| compound | space group | system | theory | result | measured |
|---|---|---|---|---|---|
| monoclinic AlGa2B3N2As4 | Cm | - | PBEsol | formation energy per atom -0.12 eV/atom | - |
| Li2MgZrSe4 | P2/m | - | r²SCAN+rVV10 | hole conductivity effective mass (directional harmonic mean) 0.466 m0 | - |
| tetragonal GdAsO4 (gadolinium arsenate) | I41/amd | - | PBEsol | largest atomic spin magnetic moment 6.883 μB | - |
| rhombohedral Ra4As3PH4 | R3m | - | TM | hole conductivity effective mass (directional harmonic mean) 0.302 m0; ΔH_mix relative to RaAsH (R3m) and RaPH (R3m) 1.903 meV per atom | - |
| hexagonal Al2RhTi | P-6m2 | - | r²SCAN | Debye temperature Θ_D from the average sound velocity 500.3 K | - |
| Mg2Cd3S2Te3 | Imm2 | - | DD-r²SCANH | theoretical band gap 2.21 eV | - |
| tetragonal Pt2PdFe | P4/mmm | - | N12 | volume per atom 14.3 Å3/atom | - |
| trigonal V2HfSrO8 | P-3m1 | - | r²SCAN+D3(BJ) | electron band mass 1.25 m0 | - |
| hexagonal NaClF2 | P63/mmc | - | G0W0+BSE | binding energy E_bind of the lowest momentum-direct exciton 3.854 eV; RI at 589 nm (incl. excitons) 1.491 | - |
| tetragonal Bi2MgCaRb2 | P-4m2 | - | SOGGA | stiffness matrix element C13 11.80 GPa; stiffness matrix element C33 28.71 GPa; stiffness matrix element C44 6.76 GPa; Voigt-Reuss-Hill Poisson ratio ν_VRH 0.269; longitudinal wave speed c_L in a polycrystal 2.622 km/s; v_t (polycrystal) 1.473 km/s | - |
| tetragonal Ga2AlPBi2 | I-4m2 | - | HSE06 | theoretical band gap 0.00 eV | - |
| trigonal Al4Ga2N5P | P3m1 | (11-20) biaxial strain, ε = +1.5% | PET-OMat-S (machine-learned potential) | volume per atom 12.5 Å3/atom | - |
| orthorhombic GaNbO4 (gallium niobate) | Cmcm | - | PET-MAD-S 1.6 (machine-learned potential) | volume per atom 12.5 Å3/atom | GaNbO4 (C2): volume = 12.59 Å³/atom (diffraction) |
| tetragonal Ni5Ag2 | I4/mmm | - | MACE-MPA-0 (machine-learned potential) | stiffness matrix element C44 73.24 GPa; Voigt-Reuss-Hill Poisson ratio ν_VRH 0.360; longitudinal wave speed c_L in a polycrystal 4.749 km/s; v_t (polycrystal) 2.223 km/s; Debye temperature Θ_D from the average sound velocity 317.8 K | - |
| tetragonal CdSr2O3 | I4/mmm | - | MACE-MPA-0 (machine-learned potential) | B_0 87 GPa | - |
| BaHgO2 | P63/mmc | - | vdW-DF2 | volume per atom 25.6 Å3/atom | BaHgO2 (P6322): volume = 20.59 Å³/atom (diffraction) |